Task: estimate the B3PW91 result for SiGe$_{7}$ (P$\bar{4}$3m) ((001) biaxial strain, ε$_{∥}$ = -1.5%, ε$_{⊥}$ = 0) (remark: doubtful: the step to a band edge, which was taken from another method's bands, may not hold here).
Answer: theoretical E$_{gap}$ 1.14 eV

Task: estimate the PBEsol result for GeZrN$_{2}$ (P4/mmm).
Answer: c$_{13}$ 108.9 GPa, c$_{33}$ 369.3 GPa, c$_{44}$ 46.72 GPa, Poisson's ratio ν$_{H}$ in the Hill approximation 0.318, polycrystalline longitudinal elastic wave velocity v$_{l}$ 6.768 km s⁻¹ and transverse sound velocity v$_{t}$ of the polycrystalline aggregate 3.499 km s⁻¹

Q: What does LDA give for Ba$_{2}$InSbSe$_{5}$ (Cmc2$_{1}$) (biaxial ε$_{∥}$ = -3%, (001) plane)?
A: The a-axis length is 4.130 Å, the cell parameter along the b axis is 18.19 Å, the lattice constant c is 13.36 Å, the volumetric mass density is 5.998 g/cm^3, the average nearest-neighbour interatomic distance is 2.747 Å and the d$_{min}$(Ba–first shell) is 3.163 Å.
Experimentally, Ba2InSbSe5 (Cmc21) has a = 4.305, b = 18.968, c = 13.034 Å (153 K, X-ray diffraction, on the paper's own axes). Experimentally, unstrained Ba2InSbSe5 (orthorhombic) has a density of 5.65 g/cm³ (153 K, calculated from X-ray cell).

Task: estimate the SevenNet-l3i5+D3(BJ) (machine-learned potential) result for HfZr$_{2}$Se$_{6}$ (C2/m) (remark: without LO-TO splitting).
Answer: maximum zone-center phonon frequency (no LO-TO splitting) 256 cm^-1